Simulation summary

* Ga3Y in Pm-3m, cubic: SCAN near-Fermi-level density of states (DOS, window half-width ≈ 0.2 eV) 0.392 states/eV per atom
* NiMgF4 in Cmmm, orthorhombic: DFT (PBEsol) formation energy per atom -2.60 eV atom⁻¹
* Sb2S3 (antimony trisulfide) in Pnma, orthorhombic: PET-MAD-S 1.6+D3(BJ) (machine-learned potential) formation energy per atom -0.39 eV atom⁻¹ [expt.: formation enthalpy = -141.8 kJ/mol (298 K)]
* PtPd2Ni3Si3 in Amm2: MACE-MPA-0 (machine-learned potential) (remark: without LO-TO splitting) highest-frequency Γ mode without LO–TO splitting 361 1/cm
* SiGe7 in Pmm2, +0.75% shear strain between [100] and [010]: DFT (PBE) average nearest-neighbor distance 2.465 Å, shortest Si–neighbor distance in the first coordination shell 2.439 Å, distance from Si to its farthest first-shell neighbor 2.451 Å
* VW2CN2 in Amm2: DFT (PBEsol) a-axis length 2.780 Å, b lattice parameter 2.842 Å, lattice parameter c 14.66 Å, mass per unit volume 13.15 g/cm3, average nearest-neighbor distance 2.133 Å
* Al3As2Sb in C2221, orthorhombic: r2SCAN meta-GGA formation energy per atom -0.48 eV atom⁻¹
* CoNi2Sn6 in I4/mmm, -0.8% biaxial strain in the (001) plane: DFT-LDA near-Fermi-level density of states (DOS, window half-width ≈ 0.2 eV) 0.389 states/eV per atom, elastic strain energy 1.454 meV per atom, direction-averaged in-plane stress σ_ip (positive for tension) -1.627 GPa
* MgZnO2 in I-42d: HSE06@PBE calculated lowest direct bandgap 3.788 eV [expt.: MgZnO2 (alloy, P63mc): band gap = 4.5 eV (film)]
* full-Heusler Fe2TaAl: r2SCAN meta-GGA average volume per atom 12.6 Å³ per atom
* VMnCa2O6 in I4/mmm, tetragonal: PBE+U average volume per atom 11.4 Å³ per atom
* InCu3 in Pm-3m, cubic, fixed Cu3Ge cell: DFT (PBEsol) K_0 219 GPa
* AlB3N4 in Imm2, orthorhombic: HSE06@PBE calculated lowest direct bandgap 4.247 eV
* TiNbHfO6 in P3m1, trigonal: DFT-LDA average volume per atom 9.8 Å³ per atom
* Mn3Ba2As2O2 in I4/mmm, tetragonal, fixed Ba2Zn3As2O2 cell: r2SCAN meta-GGA spin polarization near the Fermi level 12.45 %, largest local spin magnetic moment μ_spin 3.826 μ_B
* LuLaK2Te4 in C2/m, monoclinic: DFT (PBE) hole effective mass (harmonic mean over directions) 0.364 mₑ
* Al2CoRu in I4/mmm, tetragonal, -1% axial strain in the [100] direction: revPBE near-Fermi-level density of states (DOS, window half-width ≈ 0.2 eV) 0.501 states/eV per atom
* MoZr4C5 in R-3m, rhombohedral, +1.6% axial strain in the [0001] direction: r2SCAN meta-GGA near-Fermi-level density of states (DOS, window half-width ≈ 0.2 eV) 0.213 states/eV per atom, elastic strain energy 3.886 meV per atom, uniaxial normal stress (compression negative) 6.506 GPa
* ScBiSe2Te, sheet: HSEsol (remark: doubtful) E_vac − E_VBM 5.26 eV
* Ga2TeS in R-3m, rhombohedral, biaxial ε_∥ = +0.5%, (10-10) plane: r2SCAN meta-GGA average volume per atom 21.5 Å³ per atom
* CdTe (cadmium telluride) in P63/mmc, hexagonal: revTPSS average band velocity magnitude at E_F 4.429 10⁵ m/s
* Fe2KS6 in Fd-3m, cubic: DFT (PBE) (remark: not the ground state) calculated band gap 0.00 eV
* CaSn3O4, sheet, +1% biaxial strain in its plane: PBEsol+D3(BJ) calculated lowest direct bandgap 2.335 eV
* SnSe2, sheet, -1.5% biaxial strain in its plane: MACE-MPA-0 (machine-learned potential) elastic strain energy 4.545 meV per atom, mean in-plane stress (σ_xx + σ_yy)/2 (negative in compression) -1.162 N/m
* NiPtO2 in R-3m, rhombohedral: DFT (PBE) (remark: not the ground state; doubtful: the run may have ended in a false, metastable or unconverged electronic or spin state) net magnetization 0.00 μ_B/atom
* NiCo2Fe in P-6m2, hexagonal: DFT (PBEsol) formation energy per atom 0.04 eV atom⁻¹
* CrSi (chromium monosilicide) in P63/mmc, hexagonal, ferromagnetic: DFT (PBE) a-axis length 4.144 Å, lattice parameter c 4.652 Å, mass per unit volume 3.844 g/cm3, average nearest-neighbor distance 2.326 Å [expt.: CrSi (B20, P213): density = 5.38 g/cm³]
* Sc4Y3N7 in R-3m, rhombohedral, R-3m site ordering, fraction of unlike pairs = 43%: DFT (PBEsol) Debye temperature derived from elastic moduli 741.4 K
* WMo3Se8 in P-6m2, +1% biaxial strain in the (0001) plane: r2SCAN meta-GGA calculated band gap 0.93 eV
* trigonal Te in P3221, +1.6% uniaxial strain along [11-20]: PET-OMAD-S+D3(BJ) (machine-learned potential) (remark: doubtful; without LO-TO splitting) highest-frequency Γ mode without LO–TO splitting 107 1/cm [expt.: unstrained Te (P3221): highest zone-centre phonon = 141 cm⁻¹ (Raman at room temperature)]
* brannerite-type ZnV2O6 in C2/m, -0.8% biaxial strain in the (001) plane: DFT (PBEsol) calculated band gap 2.23 eV [expt.: unstrained ZnV2O6 (C2/m): band gap = 2.09 eV (powder, diffuse reflectance)]
* Be3Na2S4 in P-6m2, hexagonal, biaxial ε_∥ = +2.4%, (0001) plane: PBE+D3 electron effective mass m* 0.59 mₑ